Simulation summary

hexagonal Mn9 Si2 Sn3 Tm3 in P-62m, hexagonal by PBE -> volume 16.6 Å³ per atom
monoclinic B2 Co2 Fe3 Ni1 in P21, monoclinic by PBE -> volume 9.6 Å³ per atom
gamma-Zn3P2O8 in P21/c, monoclinic, shear strain of +1.5% between the [001] and [010] directions by LDA -> calculated smallest direct gap 3.951 eV
rhombohedral Al3 Ga1 O8 Zn2 in R-3m, rhombohedral by mBJ -> electron effective mass 0.40 electron masses
cubic Bi1 Li5 O1 in F-43m, cubic by PBE -> volume 17.8 Å³ per atom
tetragonal C4 N2 Ta3 Ti3 in P4mm, tetragonal, shear strain of +2.4% between the [110] and [001] directions by optB88-vdW -> density of states within about 0.4 eV of the Fermi level 0.364 states/eV per atom
chalcopyrite CuGaTe2 in I-42d, tetragonal, biaxially strained by +0.8% in the (001) plane by r²SCAN+D3(BJ)-ATM -> volume 27.1 Å³ per atom
o-HfO2 in Pca21, orthorhombic by B3LYP -> calculated band gap 6.46 eV; vs expt.: HfO2 (phase not stated): band gap 6.0 eV (gate oxide)
Sn2Si4C3Ge3 in P3m1 by PBE+SOC -> density of states within about 0.4 eV of the Fermi level 0.103 states/eV per atom
La2NP in R-3m, +1% biaxial strain in the (0001) plane, other dimensions held by PBE -> mean distance to the nearest neighbour 2.804 Å, shortest distance from N to its first shell of neighbours 2.748 Å, longest distance from N to its first shell of neighbours 2.748 Å
Eu2ReB2 in Pnma by PBE+U -> formation energy 0.30 eV per atom
rhombohedral Al1 Co4 Fe2 In1 in R-3m, rhombohedral by WC -> magnetic moment 1.26 μB per atom
AlB2P3 in P-6m2 by PBE+D3(BJ) -> formation energy 0.06 eV per atom
monoclinic Hf1 N6 Ti3 Zr2 in C2/m, monoclinic, biaxially strained by -1.5% in the (001) plane by BLYP -> calculated band gap 0.00 eV
TaC in R-3m by MACE-MPA-0 (machine-learned potential) -> volume 13.7 Å³ per atom; vs expt.: TaC (Fm-3m): volume 11.04 Å³/atom (diffraction)
PbSiGe2 in P3m1 by optB88-vdW -> density of states within about 0.4 eV of the Fermi level 0.177 states/eV per atom
face-centered cubic Nb by PBEsol (remark: doubtful) -> density of states within about 0.2 eV of the Fermi level 1.504 states/eV per atom
rhombohedral Fe1 Ni2 Pt1 in R-3m, rhombohedral, uniaxial [0001] strain of -1% by SevenNet-l3i5 (machine-learned potential) -> energy relative to the unstrained cell 1.136 meV/atom, uniaxial stress, positive in tension -2.928 GPa
InBaH3 in Pm-3m by vdW-DF-cx -> density of states within about 0.2 eV of the Fermi level 0.362 states/eV per atom
monoclinic B1 Ga2 In1 N4 in Cm, monoclinic, under an applied pressure of 20 GPa by LAK -> electron effective mass 0.29 electron masses
rhombohedral Ba2 La1 O6 Ta1 in R-3, rhombohedral by PBE -> electron effective mass 0.82 electron masses
SnSi3O8 in R3m by PBE+D3 -> hole mass (harmonic mean over directions) 1.965 m_e
Mg2Zn2S2SeTe in P1 by PBE -> volume 24.8 Å³ per atom
tetragonal Ca2 Cd1 F8 Sn1 in P4mm, tetragonal by PBE+D3(BJ) -> electron effective mass 0.80 electron masses
Pd6Ge2Si in P-6 by PET-OMAD-S (machine-learned potential) -> bulk modulus 169 GPa
tetragonal Au2 Hg1 Se4 Sn1 in I-42m, tetragonal by PBEsol -> formation energy -0.10 eV per atom
rhombohedral O3 Sc1 Y1 in R3c, rhombohedral by LDA (remark: doubtful: it includes the strain energy of another functional's geometry) -> formation energy -4.09 eV per atom
cubic Cr1 Cs1 Li1 O4 in F-43m, cubic, biaxially strained by +1.5% in the (111) plane by PBE -> volume 20.3 Å³ per atom
cubic Ag3 Br6 Y1 in Fm-3m, cubic, at the lattice parameters of Na3YBr6 by r2SCAN -> calculated band gap 0.76 eV
PbSi5N8 in Pm by GFN1-xTB (tight binding) -> volume 12.3 Å³ per atom
monoclinic B1 C5 Hf3 Ta3 in Cm, monoclinic, biaxially strained by -1.6% in the (001) plane by PBEsol -> calculated band gap 0.00 eV
cubic In1 Si1 in Pm-3m, cubic by r2SCAN (remark: doubtful: it includes the strain energy of another functional's geometry) -> formation energy 0.60 eV per atom